DFT results

At the HSE06 level, Zr₂Li₆O₇ [C2/c] shows a volume of 10 Å³/atom. Experimentally, it has a volume of 10.46 Å³/atom (diffraction). According to r2SCAN+rVV10, InSbS₂ [R3̄m] has a volume of 25 Å³/atom. At the HSE06 level, GaV3O8 [Cm] shows a volume of 11 Å³/atom. At the r2SCAN+rVV10 level, SbAsF₆OHCl₃ [Pnma] shows a volume of 17 Å³/atom. According to r2SCAN, M'-type TaYO₄ has a volume of 12 Å³/atom. In experiments on it, the volume is 12.21 Å³/atom (diffraction). According to r2SCAN, chalcopyrite AgInSe2 [I-42d] has a volume of 28 Å³/atom. As measured, it has a volume of 27.27 Å³/atom (diffraction). According to r2SCAN+rVV10, In₃Hg₂Ag₃Te₈ [P4̄] has a volume of 34 Å³/atom. According to r2SCAN, Ti₄SiC₃ MAX phase has a volume of 12 Å³/atom. According to r2SCANh, double perovskite InBa₂SbO₆ has a volume of 14 Å³/atom. According to r2SCAN, half-Heusler BiRhZr has a volume of 22 Å³/atom. At the r2SCAN+rVV10 level, LuSb₃O₉ [Cc] shows a volume of 13 Å³/atom. At the HSE06 level, Mn2FeTi3(PO4)6 [R3] shows a volume of 12 Å³/atom. According to r2SCAN, TiS₂ [P3̄m1] has a volume of 20 Å³/atom. When TiS2 (P-3m1) is measured, the volume is 18.96 Å³/atom (diffraction). According to r2SCAN+U+rVV10, SnTi₂O₆ [Pbcn] has a volume of 11 Å³/atom. According to r2SCAN, Fe3Ni3Pt2 [Pmmm] has a volume of 12 Å³/atom. At the r2SCAN level, Fe₂Er₃Si₃ [Cmcm] shows a volume of 18 Å³/atom.